Simulation summary

2H-tungsten diselenide [P63/mmc, hexagonal], +1% isotropic strain within the (0001) plane / PBE+D3(BJ) / hole mass (harmonic mean over directions) 0.783 m_e / energy relative to the unstrained cell 2.738 meV/atom / mean in-plane stress, positive in tension 2.244 GPa [measured: WSe2 (2H (Bernal-stacked) bilayer, P63/mmc): hole mass = 0.38 m_e (few layers, 2 layers, scanning SET compressibility)]
SnGeSe2 [Pmc21, orthorhombic], +1.5% isotropic strain within the (001) plane / rev-vdW-DF2 / computed smallest direct gap 0.880 eV
titanium indium oxide (TiInO3) [R3c, rhombohedral] / SevenNet-l3i5 (machine-learned potential) / volume 12.0 Å³ per atom
Cs2TeSe2 [Cmc21, orthorhombic] / r²SCAN0 / computed band gap 2.37 eV
Cd4Mg2SeS5 [P3m1, trigonal] / DFT-PBE (remark: doubtful: it includes the strain energy of another functional's geometry) / energy of formation -0.88 eV per atom
Ta3AlC2 MAX phase, -1% isotropic strain within the (0001) plane / RPBE / density of states within about 0.4 eV of the Fermi level 0.177 states/eV per atom
trigonal Ge2Bi2Te5, -1.5% isotropic strain within the (0001) plane / r²SCAN+rVV10 / strain normal to the (0001) plane 1.480 %
ZnCdSeTe [Pmm2, orthorhombic], +2% [010] uniaxial strain / DFT-PBEsol / volume 28.0 Å³ per atom